{"compound": "CrMo3Ru2", "space_group": "R-3m", "method": "MACE-MPA-0 (machine-learned potential)", "ΔE_f [eV per atom]": 0.3}
{"compound": "LiO", "space_group": "P-6m2", "method": "HSE06", "computed minimum direct band gap [eV]": 4.723, "experiment": "LiO (P63/mmc): optical gap = 3.0 eV (powder, 295 K, UV/Vis diffuse reflectance)"}
{"compound": "monoclinic InBr₃ (indium(III) bromide)", "space_group": "C2/m, no. 12", "method": "LDA", "computed band gap [eV]": 2.3}
{"compound": "orthorhombic Al₂AsSb", "space_group": "Pmm2, no. 25", "method": "PBEsol", "remark": "doubtful", "ε(0)": 13}
{"compound": "cubic SrWO₃", "method": "BEEF-vdW", "DOS near E_F (about ±0.4 eV) [states/eV per atom]": 0.370}
{"compound": "wurtzite ZnO", "space_group": "P63mc", "system": "-2% biaxial strain in the (10-10) plane", "method": "PBEsol+U", "lowest optical phonon frequency at Γ (imaginary shown as negative) [cm⁻¹]": 95.34}
{"compound": "tetragonal Rb₃KSe₂", "space_group": "P4̄m2, no. 115", "method": "PBEsol", "ε(0)": 6}
{"compound": "rhombohedral KRhF₆", "space_group": "R3̄, no. 148", "system": "P = 10 GPa", "method": "LDA", "DOS near E_F (about ±0.2 eV) [states/eV per atom]": 0.661, "spin polarisation in the vicinity of the Fermi level [%]": -96.31, "maximum local spin moment [μB]": 1.077}
{"compound": "tetragonal Hf₂ZnIn", "space_group": "P4/mmm, no. 123", "method": "optB88-vdW", "V/N [Å^3/atom]": 20}
{"compound": "tetragonal SrMg₂InZn", "space_group": "I4mm, no. 107", "method": "LDA (VWN)", "DOS near E_F (about ±0.2 eV) [states/eV per atom]": 0.634}
{"compound": "MgCd2Sc6Zn3", "space_group": "Cmmm", "method": "r2SCAN", "ΔE_f [eV per atom]": -0.3}
{"compound": "trigonal CsLaTe₂O₈", "space_group": "P3̄m1, no. 164", "method": "PBEsol", "ε(0)": 10}